Simulation summary

According to PET-OMat-S (machine-learned potential), ordered Ta0.5Nb0.5N (P3m1, #156) has an elastic stiffness c11 of 208.5 GPa, an elastic stiffness c12 of 198.1 GPa, an elastic stiffness c13 of 198.3 GPa, an elastic stiffness c33 of 426.5 GPa and an elastic stiffness c44 of -66.58 GPa.
At the GGA-PBEsol level, PtCs2C2 (P-3m1, #164) shows a V/N of 28 Å3/atom. When PtCs2C2 (P-3m1) is measured, the volume is 28.71 Å³/atom (diffraction).
According to GGA-PBE, a free-standing 2D crystal of indium(I) iodide (ε_biax = +1.6% in plane) has a hole effective mass mh* harmonically averaged over directions of 0.256 m_0.
At the HSE06@PBE level, potassium niobium oxide (P4mm, #99) ((001) biaxial strain, ε = +0.75%) shows a computed energy gap of 3.5 eV.
At the PBE+U level, PbMnBiO5 (C2/m, #12) shows a computed band gap on the k-point mesh, which may exceed the true gap (0 if below 0.1 eV) of 0.74 eV.
According to GGA-PBE, ScGaO3 (R3c, #161) (+1.6% strain along [11-20], no Poisson relaxation) has a conduction-band effective mass of 0.46 m_0.
At the GGA-PBEsol level, Al9CuAg2 (P4/mmm, #123) ((001) biaxial strain, ε∥ = +2.4%, ε⊥ = 0) shows a density of states N(E) averaged over approximately EF ± 0.4 eV of 0.369 states/eV per atom, an energy difference ΔE with respect to the unstrained lattice of 11.79 meV per atom and an average in-plane stress (σxx + σyy)/2 (tensile > 0) of 4.449 GPa.
According to GGA-PBEsol, Si5C (I-4m2, #119) (-2% [001] uniaxial strain) has a computed energy gap of 0.0 eV.
At the GGA-PBE level, mercuric telluride (P3221, #154) ((0001) biaxial strain, ε = +1.5%) shows an energy difference ΔE with respect to the unstrained lattice of 0.531 meV per atom and an average in-plane stress (σxx + σyy)/2 (tensile > 0) of 0.283 GPa.
According to DFT-LDA, SnTiPb2O6 (P4mm, #99) ((001) biaxial strain, ε = +1%) has a computed minimum direct energy gap of 1.886 eV.
According to GGA-PBE, a sheet of WSe2 has a conduction band minimum below the vacuum level of 3.6 eV.
At the GGA-PBE level, ordered W0.75Mo0.25O3 (P4, #75) ((001) biaxial strain, ε = -2%) (remark: doubtful) shows a hole effective mass mh* harmonically averaged over directions of 1.589 m_0.
According to GGA-PBEsol, GaZn3Ni3Sb (Amm2, #38) ((001) biaxial strain, ε = -1.2%) has a V/N of 13 Å3/atom.
At the GGA-PBEsol level, MnNaSb (P4/nmm, #129) (-1% [110] uniaxial strain) shows a mean transverse normal strain of 0.262 %.
At the rev-vdW-DF2 level, ReMo2TaS8 (Pmm2, #25) ((010) biaxial strain, ε = -0.5%) shows an energy difference ΔE with respect to the unstrained lattice of 0.859 meV per atom and an average in-plane stress (σxx + σyy)/2 (tensile > 0) of -1.377 GPa.
At the PET-MAD-S 1.6 (machine-learned potential) level, CsLaSi4 (Pmmm) shows a V/N of 29 Å3/atom.
According to GGA-PBE, Mg2HfGeO6 (R3) (remark: doubtful) has a hole effective mass mh* harmonically averaged over directions of 1.699 m_0.
According to DFT-LDA, Ge2In2Te5 (P-3m1) has a V/N of 28 Å3/atom.
According to MACE-MPA-0 (machine-learned potential), Ga2Pd2Sm (I4/mmm, #139) (-1.6% [100] uniaxial strain) has an energy difference ΔE with respect to the unstrained lattice of 0.634 meV per atom and an applied uniaxial stress (σ > 0 for tension) of -0.638 GPa.
At the GGA-PBEsol level, ReTiPb2O6 (Fm-3m, #225) shows a density of states N(E) averaged over approximately EF ± 0.2 eV of 0.423 states/eV per atom.
According to HSE06@PBE, Ga2AlP3O12 (C2, #5) (+3% [010] uniaxial strain) has a computed minimum direct energy gap of 6.609 eV.
At the GGA-PBE level, LaScAl2O6 (I-42m) shows a hole effective mass mh* harmonically averaged over directions of 1.065 m_0.
At the RPBE level, a free-standing 2D crystal of GaIn2Se4 (ε_biax = -1.5% in plane) shows a density of states N(E) averaged over approximately EF ± 0.2 eV of 0.444 states/eV per atom.
At the rev-vdW-DF2 level, NbScN2Br2 (P-6m2, #187) shows a ΔEf of -1.0 eV per atom.